Simulation summary

When Co_Cr in CrIr₇ (Fm3̄m, #225) (1 out of 4) is calculated with GGA-PBEsol (remark: doubtful: the cells may be in different spin or electronic states, so their differences needn't come from the stated change), the energy of substitution is 0.8 eV.

When Pt_Rh (site 2 of 2) in RhSi₃As₂ (P1, #1) (1 out of 6) is calculated with r²SCAN, the theoretical E_gap (HOMO-LUMO) is 0.000 eV.

When neutral Naᵢ in NaRuBi₂O₆ (R3, #146) (30-atom host supercell) is calculated with SCAN, the average DOS within approximately ±0.4 eV of the Fermi level is 0.476 states/eV per atom.

When Si_Sb in BaInSb (Pnma, #62) (1 out of 8) is calculated with MACE-MPA-0 (machine-learned potential), the energy of substitution is 1.6 eV.

We ran DFT-LDA on a neutral Pt vacancy in PtPdTe2Se2 (Pc) (24-atom cell, from the pure elements) (remark: doubtful: it includes the strain energy of another functional's geometry) and found that its E_form is 0.9 eV.

We ran GGA-PBEsol on Mg₄CuAu₂Ge (C2/m, #12) and found that its E_form is -0.3 eV/atom.

We ran MS1 on neutral Cuᵢ in RbYTl₂Cl₆ (R3, #146) (30 atoms per supercell, pure elements as reference) (remark: doubtful: it includes the strain energy of another functional's geometry) and found that its E_form is 2.8 eV.

We ran GGA-PBEsol on AgCuS (Pnma) and found that its cell volume per atom is 17 Å^3/atom. As measured, AgCuS (Pmc21) has a volume of 17.58 Å³/atom (13 K, diffraction).

We ran r²SCAN on P_C in Ti₂C (I4₁/amd, #141) (1 out of 8) and found that its unit-cell parameter a is 6.151 Å, its unit-cell parameter c is 8.797 Å, its doped-site bond distance d_avg, averaged over the 6 nearest neighbours is 2.322 Å and its atomic volume change ΔΩ/Ω_0 is 3.899 %.

When the (010) surface of CdBiS2Cl (C2/m) (7.9 Å film) is calculated with r²SCAN, the surface energy σ is 0.3 J/m2.

When a two-dimensional structure of CuRuBr₆ (C2/m, #12) (2L) is calculated with HSE06+D3(BJ), the theoretical band gap is 1.2 eV.

We ran GGA-PBEsol on Rh_Ni in NiO (R3̄m, #166) (1 out of 14) and found that its theoretical largest energy gap near the Fermi level is 0.415 eV and its theoretical E_gap (HOMO-LUMO) is 0.000 eV. When undoped NiO (R-3m) is measured, the band gap is 3.5 eV (4 K, optical reflectivity).

When the (100) surface of Na2LiPSe4 (I-4) (10.7 Å film) is calculated with HSE, the EA is 3.5 eV.

When FeCoHfSi₂ (I4̄m2, #119) is calculated with r²SCAN, the cell volume per atom is 13 Å^3/atom.

We ran MS0 on BaCu₂O₂ (I4₁/amd, #141) and found that its theoretical largest energy gap near the Fermi level is 1.585 eV and its theoretical E_gap (HOMO-LUMO) is 1.585 eV.

When a neutral O vacancy (site 2 of 3) in RbSO2H (C2/m) (40-atom cell, from the pure elements) is calculated with GGA-PBEsol, the E_form is 2.8 eV.

When neutral Mo_Pt in Mo₂RhPt (P4/mmm, #123) (32 atoms per supercell, pure elements as reference) is calculated with HSE (remark: doubtful: it includes the strain energy of another functional's geometry), the E_form is 1.7 eV.

When Sn_Ga (site 2 of 3) in La₂CuGa₄Al₃ (C222, #21) (1 out of 12) is calculated with r²SCAN, the unit-cell parameter a is 6.171 Å, the length of lattice vector b is 6.226 Å, the unit-cell parameter c is 10.54 Å, the doped-site bond distance d_avg, averaged over the 4 nearest neighbours is 2.721 Å and the atomic volume change ΔΩ/Ω_0 is 1.766 %.

We ran EV93 on neutral Zn_Cd in a sheet of CdZn₂Se₃ (36-atom host supercell) and found that its EA is 3.3 eV.

When Al_Sn (site 2 of 2) in SnSi₃ (P4̄m2, #115) (16.7% Al-doped) is calculated with HSE, the theoretical largest energy gap near the Fermi level is 0.211 eV and the theoretical E_gap (HOMO-LUMO) is 0.000 eV.

We ran r²SCAN on MgPd₅ (R32, #155) and found that its unit-cell parameter a is 4.806 Å and its unit-cell parameter c is 13.64 Å.

We ran HSE on a (001)-oriented surface of RhSbS (P2₁3, #198) (thickness t = 6.0 Å) and found that its valence band maximum below the vacuum level is 5.2 eV.

We ran GGA-PBEsol on the (110) surface of Ca2Ti2SnO8 (C2/m) (10.5 Å film) and found that its surface energy σ is 0.9 J/m2.

We ran GGA-PBEsol on the (001) surface of Fe3N2 (Pnma) (22.0 Å film) and found that its magnetic moment is 1.0 μB per atom.